ordered Si₀.₅Ge₀.₅ in C2, monoclinic, germanium-site arsenic (As_Ge) (site 2 of 3), 1 in 15 by HSE06 → computed width of the largest electronic gap close to E_F 0.919 eV, computed highest occupied to lowest unoccupied eigenvalue gap 0.000 eV [expt.: Si0.5Ge0.5 (alloy, amorphous): optical gap = 1.45 eV (film, hydrogenated a-Si,Ge:H, about 50 at.% Ge, glow discharge, Tauc plot)]
ordered BeSn₀.₅Si₀.₅As₂ in I4̄, tetragonal by HSE06 → computed width of the largest electronic gap close to E_F 1.340 eV, computed highest occupied to lowest unoccupied eigenvalue gap 1.340 eV
CdGdCsSe₃ in Cmcm, orthorhombic, neutral cadmium vacancy defect (Vac_Cd), 36-atom cell by HSE06 (remark: doubtful) → computed width of the largest electronic gap close to E_F 2.212 eV, computed highest occupied to lowest unoccupied eigenvalue gap 0.169 eV, total magnetization of the cell 40 μB, largest on-site spin moment 7.032 μB [expt.: undoped CdGdCsSe3 (Cmcm): band gap = 2.54 eV (single crystal, (001) face)]
ordered AlP₀.₂Sb₀.₈ in Cm, monoclinic, phosphorus-site arsenic (As_P), 1 in 5 by PBEsol → computed width of the largest electronic gap close to E_F 0.722 eV, computed highest occupied to lowest unoccupied eigenvalue gap 0.722 eV
LiNbO3-type ZnGeO₃, oxygen-site phosphorus (P_O), 1 in 24 by HSE06 → computed width of the largest electronic gap close to E_F 1.899 eV, computed highest occupied to lowest unoccupied eigenvalue gap 1.899 eV, total magnetization of the cell 1 μB, largest on-site spin moment 0.396 μB
stannite SnHgCu₂Se₄ in I4̄2m, tetragonal, copper-site zinc (Zn_Cu), 1 in 8 by HSE06 → computed width of the largest electronic gap close to E_F 0.227 eV, computed highest occupied to lowest unoccupied eigenvalue gap 0.000 eV [expt.: undoped SnHgCu2Se4 (tetragonal, I-42m): band gap = 0.17 eV]
ordered InTe₀.₂₅Se₀.₃₇₅S₀.₃₇₅, neutral tellurium vacancy defect (Vac_Te) (site 2 of 2) in a sheet, 32-atom cell by HISS → computed width of the largest electronic gap close to E_F 1.290 eV, computed highest occupied to lowest unoccupied eigenvalue gap 1.290 eV
ordered Mg₀.₅Zn₀.₅TlF₃ in P4/mmm, tetragonal, thallium-site indium (In_Tl), 25% In by DD-PBE0 → computed width of the largest electronic gap close to E_F 4.982 eV, computed highest occupied to lowest unoccupied eigenvalue gap 4.982 eV
ordered Mg₀.₁₂₅Zn₀.₈₇₅O in C2/m, monoclinic, neutral interstitial oxygen (Oᵢ), 48-atom cell by PBEsol → computed width of the largest electronic gap close to E_F 1.350 eV, computed highest occupied to lowest unoccupied eigenvalue gap 1.350 eV
ReO₂F₃ in P2₁/c, monoclinic by r2SCAN+rVV10 → computed width of the largest electronic gap close to E_F 4.096 eV, computed highest occupied to lowest unoccupied eigenvalue gap 4.096 eV
In2Ga2Se3Te in P3m1 by HSE06+D3(BJ) → computed width of the largest electronic gap close to E_F 1.094 eV, computed highest occupied to lowest unoccupied eigenvalue gap 1.094 eV
tausonite (TiSrO₃) by HSE06 → computed width of the largest electronic gap close to E_F 3.344 eV, computed highest occupied to lowest unoccupied eigenvalue gap 3.344 eV [expt.: band gap = 3.2 eV (cubic perovskite)]
Sb4Te3 in R-3m by r2SCANh (remark: doubtful) → computed width of the largest electronic gap close to E_F 0.263 eV, computed highest occupied to lowest unoccupied eigenvalue gap 0.263 eV
Ga₄In₃P₅As₂ in Cm, monoclinic, neutral phosphorus-on-arsenic antisite (P_As) (next to 1 Ga and 3 In), 42-atom cell by PBEsol+D3 → computed width of the largest electronic gap close to E_F 0.406 eV, computed highest occupied to lowest unoccupied eigenvalue gap 0.406 eV
Nb₃AgO₈ in Cm, monoclinic by HISS → computed width of the largest electronic gap close to E_F 4.107 eV, computed highest occupied to lowest unoccupied eigenvalue gap 4.107 eV, modulus of rigidity (Hill average) 44.27 GPa, Young's modulus (Voigt–Reuss–Hill average) 119.9 GPa, Poisson's ratio ν_H in the Hill approximation 0.354
wolframite-type MoMgO₄, molybdenum-site palladium (Pd_Mo), 1 in 4 by HSE06 → computed width of the largest electronic gap close to E_F 2.233 eV, computed highest occupied to lowest unoccupied eigenvalue gap 2.233 eV, total magnetization of the cell 2 μB, largest on-site spin moment 0.796 μB [expt.: undoped MoMgO4 (C2/m): band gap = 4.97 eV (single crystal, optical absorption edge)]
CdLi₂GeO₄ in Pmn2₁, orthorhombic by optPBE-vdW → computed width of the largest electronic gap close to E_F 2.455 eV, computed highest occupied to lowest unoccupied eigenvalue gap 2.455 eV
NbRb₃Se₃Te in R3m, rhombohedral, neutral niobium-on-tellurium antisite (Nb_Te), 32-atom cell by GW (G₀W₀@r2SCAN) → computed width of the largest electronic gap close to E_F 1.766 eV, computed highest occupied to lowest unoccupied eigenvalue gap 1.766 eV
CuRbO in I4/mmm, tetragonal, copper-site cadmium (Cd_Cu), 1 in 12 by BEEF-vdW → computed width of the largest electronic gap close to E_F 0.466 eV, computed highest occupied to lowest unoccupied eigenvalue gap 0.092 eV
Al₅Ga₅CdO₁₆ in Cm, monoclinic, neutral oxygen vacancy defect (Vac_O) (site 4 of 12), 27-atom cell by PBEsol → computed width of the largest electronic gap close to E_F 1.333 eV, computed highest occupied to lowest unoccupied eigenvalue gap 1.333 eV
ordered Ge₀.₇Si₀.₃ in Cm, monoclinic, neutral silicon-on-germanium antisite (Si_Ge) (site 4 of 7), 30-atom cell by GFN1-xTB (tight binding) → computed width of the largest electronic gap close to E_F 0.317 eV, computed highest occupied to lowest unoccupied eigenvalue gap 0.317 eV
defect chalcopyrite Ga₂ZnSe₄ in I4̄, tetragonal by HSE06 → computed width of the largest electronic gap close to E_F 2.521 eV, computed highest occupied to lowest unoccupied eigenvalue gap 2.521 eV [expt.: band gap = 2.2 eV (defect chalcopyrite, 298 K, approximate)]
NiCo₃BaO₈ in R3̄m, rhombohedral, nickel-site rhodium (Rh_Ni), 1 in 4 by HSE06 (remark: doubtful) → computed width of the largest electronic gap close to E_F 0.604 eV, computed highest occupied to lowest unoccupied eigenvalue gap 0.604 eV
karrooite (MgTi2O5) in Cmcm by HSE06 → computed width of the largest electronic gap close to E_F 4.482 eV, computed highest occupied to lowest unoccupied eigenvalue gap 4.482 eV [expt.: band gap = 3.4 eV (pseudobrookite)]